Simulation summary

CrPt$_6$V in P4/mmm by HSE06 hybrid DFT → calculated bandgap 0.00 eV
Pt$_2$Se$_7$TeV$_2$ in P3m1, AFM, alternating (10$\bar{1}$0) planes by HSE06+D3(BJ) → calculated bandgap 0.00 eV
C$_5$Si$_4$Zr in R3m by GFN1-xTB (tight binding) → cell volume per atom 12.4 Å³ per atom
CGeSi$_2$ in Cmm2, +3% uniaxial deformation along [001] by DFT-LDA → calculated bandgap 0.00 eV
Cr$_4$IrRhSi$_2$ in P$\bar{4}$m2 by r2SCAN meta-GGA (remark: doubtful) → cell volume per atom 12.9 Å³ per atom
titanium monoboride in I4$_1$/amd by HISS → cell volume per atom 10.3 Å³ per atom; vs expt.: TiB (Pnma): volume = 10.67 Å³/atom (diffraction)
MgZnLa2Al2 in Immm by r2SCAN meta-GGA → mass per unit volume 4.663 g/cc, average distance from each atom to its closest neighbor 2.904 Å, lattice constant a 4.218 Å, unit-cell edge length b 4.533 Å, unit-cell parameter c 15.70 Å, average nearest-neighbor distance at the 9-coordinate Al site 3.046 Å
Cr$_4$Mo$_3$ in C2/m by M06-SX → density of states within about 0.2 eV of the Fermi energy 0.383 states/eV per atom
WZn6 in Fm-3m by PET-OMAD-S (machine-learned potential) → polycrystalline longitudinal sound velocity 4.541 km/s, aggregate shear-wave velocity V$_S$ 2.477 km/s, Debye temperature derived from elastic moduli 329.7 K
Cu$_2$S$_5$Sr$_2$U in C2/m, +3% uniaxial deformation along [001] by HSE06 hybrid DFT → largest local spin magnetic moment μ$_{spin}$ 1.878 μB
C$_{13}$H$_{16}$Ru in P2$_1$2$_1$2$_1$, at 4 GPa by HISS (remark: doubtful) → harmonic average of the effective mass of holes over crystal directions 5.603 m₀
NbSe$_3$Te$_3$Zr$_2$ in P3m1 by HSE06 hybrid DFT (remark: doubtful: it includes the strain energy of another functional's geometry) → enthalpy of formation -1.07 eV atom⁻¹